crystal, space group, case, functional, remark, result, observed
InPS4, I-4, external pressure of 3 GPa, GGA-PBE, -, unit-cell parameter a 5.527 Å; unit-cell parameter c 9.021 Å; mass density 3.302 g/cm³; mean nearest-neighbor separation 2.123 Å; minimum first-shell coordination distance d_min of P 2.049 Å; maximum first-shell bond length around phosphorus 2.049 Å, "InPS4 (tetragonal, I-4) at ambient pressure: a = 5.59 Å, density 3.177 g/cm³ (calculated from X-ray cell)"
CsRbClI, P4mm, "-3.6% biaxial strain in the (001) plane, other dimensions held", GGA-PBEsol, without LO-TO splitting, maximum zone-center phonon frequency (no LO-TO splitting) 114 cm⁻¹, -
α-Co, -, -, MACE-MPA-0 (machine-learned potential), without LO-TO splitting, maximum zone-center phonon frequency (no LO-TO splitting) 246 cm⁻¹, -
SrAgSCl, P4/nmm, -, LDA, -, calculated band gap Eg 1.03 eV, -
TlAlTi2S6, Pmm2, -, PBE0, -, calculated band gap Eg 2.55 eV, -
Sc2In2AlN5, I4mm, uniaxial strain ε = +0.8% along [001], PET-OMat-S (machine-learned potential), -, mean atomic volume 11.7 A^3/atom, -
InGa2N3, Cm, "(001) biaxial strain, ε∥ = +3%, ε⊥ = 0", GGA-PBEsol, -, calculated band gap Eg 0.52 eV, -
glaserite K3NaS2O8, -, -, GGA-PBEsol, -, bulk modulus 34 GPa, -
AlSb, I-4m2, -, r²SCAN, -, mean atomic volume 23.3 A^3/atom, AlSb (F-43m): volume 28.86 Å³/atom (diffraction)
LaYTa2O8, P2, +1.5% [010]/[100] shear strain, GGA-PBE, -, mean nearest-neighbor separation 2.005 Å; minimum first-shell coordination distance d_min of O 1.883 Å; maximum first-shell bond length around oxygen 2.207 Å, -
Pb2SnNb3O9, P4/mmm, +4.5% [001]/[100] shear strain, GGA-PBEsol, -, mean nearest-neighbor separation 2.166 Å; minimum first-shell coordination distance d_min of Nb 2.007 Å; maximum first-shell bond length around niobium 2.028 Å, -
In3BP4, P-43m, -, HSE06@PBE, -, calculated minimum direct band gap 1.677 eV, -